We ran HSE06@PBE on matlockite-type BaFCl and found that its calculated smallest direct gap is 6.868 eV.
We ran GGA-PBE on rhombohedral Al2SbP (11-20) (R3m) (4.1 Å thick film) and found that its calculated smallest direct gap is 1.953 eV.
When monoclinic W2Se3Te (C2/m) is calculated with HSE06@PBE, the calculated smallest direct gap is 1.531 eV.
We ran HSE06@PBE on MoO3-II (P2_1/m) and found that its calculated smallest direct gap is 4.285 eV. Measurements on MoO3 (orthorhombic alpha-MoO3, Pnma) find a smallest direct gap of 3.2 eV (nanostructure, diffuse reflectance spectroscopy).
When the (001) surface of Rb5H4Cl (I4/mmm) (12.4 Å film) is calculated with PBE+D3(BJ), the calculated smallest direct gap is 2.809 eV.
We ran GGA-PBEsol on hexagonal HgCdS2 (10-10) (P6_3mc) (7.2 Å thick film) and found that its calculated smallest direct gap is 0.801 eV.
When the (110) surface of AlSb (F-43m) (17.6 Å film) is calculated with HSE, the calculated smallest direct gap is 1.907 eV. As measured, bulk AlSb (F-43m) has a smallest direct gap of 2.22 eV (300 K, optical).
When a sheet of SnGeSb4Te8 (P2/m) (1 layer) is calculated with r²SCAN, the calculated smallest direct gap is 0.874 eV.
When theta-Al2O3 (100) (11.5 Å thick film) is calculated with HSE, the calculated smallest direct gap is 6.250 eV. In the lab, bulk Al2O3 (α, R-3c) shows a band gap of 8.8 eV (300 K).
We ran HSE on a (010) film of SnSiO4 (about 9 Å thick ({100} on the underlying tetragonal axes), with Se for the outermost O) and found that its calculated smallest direct gap is 1.711 eV.
We ran HSE06@PBE on a nanosheet of 1T-SnSSe (N = 4 layers) and found that its calculated smallest direct gap is 1.488 eV.
When a nanosheet of monoclinic YLuCl6 (C2) (N = 2 layers) is calculated with r²SCAN+D3(BJ)-ATM, the calculated smallest direct gap is 5.456 eV.